Computed values

## Li1 O6 Rh1 Si2 (R3)
r2SCAN meta-GGA results
average volume per atom: 8 Å³/atom

## Zr3NiO (Cmcm), +2.25% biaxial strain in the (010) plane
MACE-MPA-0 (machine-learned potential) results
average volume per atom: 17 Å³/atom

## La6 S2 Sn3 (I4/mmm)
MACE-MPA-0 (machine-learned potential) results
average volume per atom: 34 Å³/atom

## Ni2In-type SrH2
AM05 results
average volume per atom: 14 Å³/atom
measured: SrH2 (Pnma): volume = 14.93 Å³/atom (293 K, diffraction)

## Ni2 Pt3 (P-1), treated as non-magnetic
r2SCAN meta-GGA results
average volume per atom: 13 Å³/atom

## Hf3 In2 Ir2 Pd1 Zn1 (Amm2)
MACE-MPA-0 (machine-learned potential) results
average volume per atom: 18 Å³/atom

## La4 P1 Te3 (R-3m)
r2SCAN meta-GGA results
average volume per atom: 33 Å³/atom

## C3 Ta2 (Cmcm)
r2SCAN meta-GGA results
average volume per atom: 10 Å³/atom

## laitakarite (Bi4Se3), ε_biax = -2% in the (10-10) plane
rVV10 results
average volume per atom: 31 Å³/atom
measured: unstrained Bi4Se3 (R-3m): volume = 30.08 Å³/atom (diffraction)

## Lu (P63/mmc)
vdW-DF2 results
average volume per atom: 30 Å³/atom
measured: volume = 29.50 Å³/atom (diffraction)

## Fe1 Ge2 Mn1 (P4/mmm)
OFR2 results
remark: doubtful
average volume per atom: 12 Å³/atom

## Au1 Bi2 Cu1 O2 Se2 (P-4m2)
GGA-PBEsol results
average volume per atom: 18 Å³/atom

## Hf4 Ni1 Ta5 (P4/mmm)
HSE06 hybrid DFT results
average volume per atom: 19 Å³/atom

## Al2 As3 Ga5 Sb4 (R3m)
r2SCAN meta-GGA results
average volume per atom: 26 Å³/atom

## cubic TaN, at 2.5 gigapascals
r2SCAN meta-GGA results
average volume per atom: 11 Å³/atom
measured: TaN (P6/mmm) at ambient pressure: volume = 11.31 Å³/atom (diffraction)

## TiS (P63/mmc)
GGA-PBEsol results
average volume per atom: 14 Å³/atom
measured: volume = 15.18 Å³/atom (diffraction)

## Cr1 Ti2 (I4/mmm), ε_biax = +1.5% in the (001) plane
GGA-PBEsol results
average volume per atom: 15 Å³/atom

## Al4 Cd1 In3 Ir4 Rh4 (P-43m)
r2SCAN meta-GGA results
average volume per atom: 15 Å³/atom

## Ca3 O6 Sc2 (I4/mmm)
HSE06 hybrid DFT results
average volume per atom: 14 Å³/atom

## Ce1 Si1 (Pnma), +1.6% uniaxial strain parallel to [010]
SevenNet-l3i5 (machine-learned potential) results
average volume per atom: 23 Å³/atom
measured: unstrained Ce1 Si1 (Pnma): volume = 24.42 Å³/atom (diffraction)

## alpha-CF4 (C2/c), at 1.5 gigapascals
HSE06+D3 results
average volume per atom: 12 Å³/atom
measured: CF4 (C2/c) at ambient pressure: volume = 13.32 Å³/atom (diffraction)

## Sb2 Te3 (R-3c), +2% uniaxial strain parallel to [1-100]
GGA-PBEsol results
average volume per atom: 35 Å³/atom
measured: unstrained Sb2 Te3 (R-3m): volume = 31.97 Å³/atom (302 K, diffraction)

## In1 Pd2 Zn1 (Fm-3m)
GAM results
average volume per atom: 17 Å³/atom

## Ga1 U1 (Cmmm), unrelaxed symmetry: Cmcm
GGA-PBEsol results
average volume per atom: 19 Å³/atom
measured: Ga1 U1 (Cmcm): volume = 21.03 Å³/atom (diffraction)

## Co2 Nb1 Ni1 Si5 (P3m1)
GGA-PBEsol results
average volume per atom: 13 Å³/atom

## Ge6 Pb1 Si5 (P3m1)
HSE06 hybrid DFT results
average volume per atom: 23 Å³/atom

## Ni1 O6 Pt1 Sr2 (R-3)
PET-OMat-S (machine-learned potential) results
average volume per atom: 13 Å³/atom

## Mg2 O4 Si1 (I-42d)
rigid-ion Morse (force field) results
average volume per atom: 12 Å³/atom
measured: Mg2 O4 Si1 (Pnma): volume = 10.34 Å³/atom (296 K, diffraction)

## SbNS2Cl6 (Immm)
rev-vdW-DF2 results
average volume per atom: 25 Å³/atom
measured: volume = 26.22 Å³/atom (diffraction)

## Al6 Fe5 (Immm)
PET-OMat-S (machine-learned potential) results
average volume per atom: 13 Å³/atom

## Mg6SnO8 (Fm-3m), -0.75% biaxial strain in the (001) plane
MACE-MPA-0 (machine-learned potential) results
average volume per atom: 11 Å³/atom

## HfCoGa2 (Cmcm), +1% biaxial strain in the (100) plane
PET-OMat-S (machine-learned potential) results
average volume per atom: 15 Å³/atom
measured: unstrained HfCoGa2 (I4mm): volume = 15.17 Å³/atom (diffraction)